First-principles data

According to GGA-PBEsol, Ni1 Pd1 in R-3m, #166 has a volume of 12.7 Å³ per atom.
At the r2SCAN+D3(BJ) level, 2H-WSSe in P63mc, #186 (biaxial ε∥ = +2%, (0001) plane) shows a volume of 19.8 Å³ per atom.
At the PET-OMat-S (machine-learned potential) level, Ba1 Ge1 in Cmcm, #63 (-1% strain applied along the [001] axis) shows a volume of 33.9 Å³ per atom. In experiments on unstrained Ba1 Ge1 (Cmcm), the volume is 32.45 Å³/atom (diffraction).
At the rev-vdW-DF2 level, GaN in P63/mmc shows a volume of 15.8 Å³ per atom. Experiment gives GaN (P63mc) a volume of 11.52 Å³/atom (diffraction).